yttrium hafnium zirconium nitride Y4HfZrN6 (space group C2/m), -1.2% (001) biaxial strain by PET-MAD-S 1.6 (machine-learned potential) => strain energy 4.779 meV per atom, mean biaxial stress (tension positive) -4.814 GPa
magnesium cadmium zinc oxide Mg4CdZnO6 (space group P-3m1), ε_[0001] = -2.4%, uniaxial by DFT (r2SCAN) => strain energy 5.500 meV per atom, uniaxial stress (tension positive) -7.097 GPa
Mg2Cd4SeTe5 (space group P3m1) by DFT (PBEsol) => elastic stiffness coefficient c13 28.17 GPa, elastic stiffness coefficient c33 65.38 GPa, elastic stiffness coefficient c44 11.61 GPa, Hill-averaged Poisson ratio 0.352, isotropic aggregate V_P 3.380 km/s, shear sound speed (polycrystalline) 1.616 km/s
barium calcium sulfide BaCa3S4 (space group P4/mmm) by hybrid DFT (HSE06) => lowest optical-branch frequency at the BZ center (negative for an imaginary mode) 62.20 cm^-1
PdNi2Ge4 (space group R-3m), +4.5% biaxial strain in the (0001) plane by DFT (PBEsol) => volume per atom 16.0 Å³/atom
sodium gallium iodide NaGaI4 (space group I-4) by MACE-MPA-0 (machine-learned potential) (remark: without LO-TO splitting) => highest Γ-point phonon frequency 202 cm^-1
hexagonal close-packed metallic silver by PET-OMAD-S (machine-learned potential) => volume per atom 16.6 Å³/atom; vs experimental value: volume 17.81 Å³/atom (diffraction)
beryllium manganese selenide BeMn3Se4 (space group Cm) by SevenNet-0+D3(BJ) (machine-learned potential) (remark: doubtful) => bulk elastic modulus 39 GPa
intermetallic CaCu4Tl (space group F-43m) by DFT (PBEsol) => DOS near E_F (about ±0.2 eV) 0.483 states/eV per atom, polycrystalline shear modulus in the Voigt-Reuss-Hill approximation 42.29 GPa, E_VRH 110.7 GPa, elastic stiffness coefficient c11 140.7 GPa, elastic stiffness coefficient c12 74.41 GPa, elastic stiffness coefficient c44 49.79 GPa
YPS (Y2Si2O7) (space group Fd-3m) by DFT (PBEsol) => volume per atom 10.1 Å³/atom; vs experimental value: Y2Si2O7 (C2/m): volume 12.91 Å³/atom (100 K, diffraction)
CaCdH2O2F2 (space group Pm) by hybrid DFT (HSE06) (remark: doubtful: it includes the strain energy of another functional's geometry) => CaHOF–CdHOF mixing energy (Pmn21 endmembers as reference) -1.387 meV per atom
Ba2O5I (space group C2) by DFT (PBEsol) => enthalpy of formation -1.75 eV per atom
rubidium sodium telluride RbNaTe (space group P4/nmm) by SevenNet-0 (machine-learned potential) (remark: doubtful: it relaxed to a cell whose proportions differ from the given one's by over 8%) => volume per atom 38.4 Å³/atom
tin selenide Sn5Se7 (space group C2/m) by DFT (r2SCAN) (remark: without LO-TO splitting) => highest Γ-point phonon frequency 193 cm^-1
Sn2GeSiO8 (space group C2/m) by hybrid DFT (HSE06) => computed minimum direct energy gap 3.458 eV
intermetallic SrCaPt3Zn (space group R3m), ε_[1-100] = -1.5%, uniaxial by MACE-MPA-0 (machine-learned potential) => lowest optical-branch frequency at the BZ center (negative for an imaginary mode) 72.94 cm^-1
defect chalcopyrite zinc gallium telluride by PET-OMat-S (machine-learned potential) => volume per atom 31.7 Å³/atom
tin mercury zinc telluride SnHg2Zn2Te5 (space group R3m) by r2SCAN+D3(BJ) => enthalpy of formation -0.24 eV per atom
Mg3RhCd2 (space group P4/mmm) by DFT (r2SCAN) (remark: without LO-TO splitting) => highest Γ-point phonon frequency 338 cm^-1
Ga2NAs (space group P3m1), +1% (0001) biaxial strain by HISS => DOS near E_F (about ±0.2 eV) 0.064 states/eV per atom, strain energy 2.404 meV per atom, mean biaxial stress (tension positive) 2.336 GPa
calcium nickel selenide CaNiSe2 (space group Cmcm) by HSEsol (remark: doubtful) => computed minimum direct energy gap 0.586 eV
intermetallic Ta3W (space group Immm) by DFT (r2SCAN) => volume per atom 17.4 Å³/atom
Al2PNbO8 (space group Cmmm) by r2SCAN+D3(BJ) => volume per atom 9.0 Å³/atom
sodium thorium phosphide Na2ThP2 (space group P-3m1) by DFT (r2SCAN) => lowest optical-branch frequency at the BZ center (negative for an imaginary mode) 119.5 cm^-1, direction-averaged optical dielectric constant 8.100, static refractive index n(0) averaged over directions 2.846